First-principles data

compound; symmetry; system; method; remark; result; experiment
CoNi3; #194; -; DFT-PBEsol; -; "density of states within about 0.2 eV of the Fermi energy 1.531 states/eV per atom; spin polarization around the Fermi energy -78.71 %; largest local magnetic moment (spin contribution) 1.746 μ_B"; CoNi3 (Fm-3m): ordered moment 1.9 μB (for Co, neutron diffraction)
Ni3TeO6 (nickel orthotellurate); #146; -; DFT-r2SCAN; -; largest local magnetic moment (spin contribution) 1.666 μ_B; ordered moment 1.93 μB (for Ni, taken as equal on the three Ni sites, at 1.5 K, by neutron diffraction, on a powder)
FeS (iron(II) sulfide); -; ultrathin sheet; DFT-r2SCAN; -; work function φ 4.9 eV; -
LaCr4Fe5Ge4; #140; -; DFT-PBE; -; "unit cell dimension a 8.154 angstrom; lattice constant c 11.91 angstrom"; -
W2MoO9; #65; +2.25% isotropic strain within the (001) plane; DFT-PBE; -; volume per atom 16 Å^3/atom; -
rhombohedral Al4C3; R-3m; +3.6% biaxial strain in the (11-20) plane, other dimensions held; WC; doubtful; electron effective mass 0.32 m₀; -
spinel zinc indate; #227; -; DFT-PBEsol; doubtful; hole eff. mass (directional harmonic avg.) 1.651 m₀; -
wurtzite gallium antimonide; -; -; PET-OMAD-S+D3(BJ) (machine-learned potential); -; volume per atom 27 Å^3/atom; -
MgSe; P63mc; -; DFT-r2SCAN; -; electron effective mass 0.22 m₀; -
YMnGa; #129; -; DFT-PBE; -; "density of states within about 0.2 eV of the Fermi energy 0.897 states/eV per atom; spin polarization around the Fermi energy -44.10 %; largest local magnetic moment (spin contribution) 2.469 μ_B"; -
TiSiO4 (titanium orthosilicate); #14; -; DFT-PBEsol; -; calculated electronic band gap 1.5 eV; -
InI3; P21/c; +3% biaxial strain in the (001) plane; r2SCAN+D3(BJ); -; calculated smallest direct gap 2.597 eV; -